Computed values

PBEsol+SOC gives a (110)-oriented surface of TiAu3Zn2 (P4/mmm) (4.3 Å film) a density of states within about 0.2 eV of the Fermi level of 0.614 states/eV per atom, a largest spin moment on one atom of 0.977 μB and a largest orbital moment on one atom, in size of 0.039 μB. DFT-HSE06 gives a neutral v(Zr) center (site 4 of 4) in Zr4VC2N3 (Imm2) (30-atom cell) a density of states within about 0.4 eV of the Fermi level of 0.238 states/eV per atom. MS-PBEl gives LaIr2GaGe (P4/nmm) (remark: doubtful: it includes the strain energy of another functional's geometry) a formation energy of -0.81 eV per atom. DFT-r2SCAN predicts that Cu6GaGe (Pmm2) has a density of states within about 0.4 eV of the Fermi level of 0.290 states/eV per atom. DFT-PBEsol predicts that a Hf(Cu) center in BaCu2O2 (I4_1/amd) (1 in 12) (remark: doubtful) has a computed widest gap near the Fermi level of 0.494 eV. DFT-r2SCAN predicts that a neutral V(Ge) center (site 1 of 2) in TiGe3O8 (P2/m) (48-atom cell) has a mean outward shift of the defect site's first shell of neighbours of 0.117 Å and a largest shift of a host atom of 0.191 Å. SevenNet-0 (machine-learned potential) gives CaIrGa6 (P4/mmm) a formation energy of -0.41 eV per atom. HSE06+D3(BJ) predicts that a Bi(Se) center (site 3 of 3) in MoSSe (P3m1) (1 in 12) (remark: doubtful: the k-mesh, or the interpolation on it, may be too coarse) has a computed widest gap near the Fermi level of 0.381 eV, a net spin moment of the cell of 0.500 μB and a largest spin moment on one atom of 0.125 μB. As measured, MoSSe (Janus 1H monolayer, P3m1) has an optical gap of 1.75 eV (monolayer, 77 K, photoluminescence).